Formula; Symmetry; System; Functional; Remark; Result; measured
Na₂Te; No. 225; +2.4% uniaxial strain along [111]; HSE06@PBE; -; calculated min. direct gap 2.647 eV; -
CuPt-ordered GaInP₂; No. 160; at 1.5 GPa; DFT-PBEsol; -; ΔV/V -1.933 %; -
ZnCdO₂; No. 156; +1.5% biaxial strain in the (0001) plane; DFT (LDA); -; lowest ω_opt(Γ) (< 0 if imaginary) 50.59 cm-1; -
inverse spinel TiCo₂O₄; No. 74; -; DFT-r2SCAN; -; largest atomic spin magnetic moment 2.620 μ_B; TiCo2O4 (alloy, Fd-3m): ordered moment 2.11 μB (for Co, 1.6 K, neutron powder diffraction)
omega-phase Ti; -; +3% biaxial strain in the (10-10) plane; PET-OMAD-S (machine-learned potential); without LO-TO splitting; highest-frequency Γ mode without LO–TO splitting 203 cm-1; -
SnGeO₄; No. 65; at 5 GPa; DFT-PBE; without LO-TO splitting; highest-frequency Γ mode without LO–TO splitting 788 cm-1; -
ScGa2AlN4; P3m1; +1.2% biaxial strain in the (0001) plane; DFT-PBE; -; volume per atom 12.4 Å^3/atom; -
SnSi₂; No. 225; -; DFT-PBEsol; -; "density of states N(E) averaged over approximately E_F ± 0.2 eV 0.587 states/eV per atom; ⟨v_F⟩ 10.62 10⁵ m/s; energy difference ΔE with respect to the P3̄m1 phase 503.0 meV atom⁻¹"; -
NaMg4LaP4; P2/m; -; DFT-r2SCAN; -; m_e* 0.47 mₑ; -
Pt₄RuMoSi₆; No. 6; -; AM05; -; volume per atom 14.4 Å^3/atom; -
NbAs; No. 109; on the lattice of NbP; PET-OMAD-S (machine-learned potential); -; bulk modulus K 251 GPa; NbAs (tetragonal, I41md): bulk modulus 180 GPa (high-pressure XRD)
SnKO₃; No. 99; +5.4% shear strain between [100] and [001]; WC; -; density of states N(E) averaged over approximately E_F ± 0.2 eV 0.971 states/eV per atom; -
Pt3CuAl4; R3; -; DFT-PBEsol; -; volume per atom 14.2 Å^3/atom; -
AlZn; No. 166; +3% biaxial strain in the (0001) plane, other dimensions held; PET-OMAD-S (machine-learned potential); without LO-TO splitting; highest-frequency Γ mode without LO–TO splitting 276 cm-1; -
Pd₂NdSi₂; No. 139; -; SevenNet-0 (machine-learned potential); -; volume per atom 18.0 Å^3/atom; -
defect chalcopyrite In₂ZnTe₄; -; +1.6% biaxial strain in the (001) plane; PBE+D3; -; volume per atom 34.2 Å^3/atom; -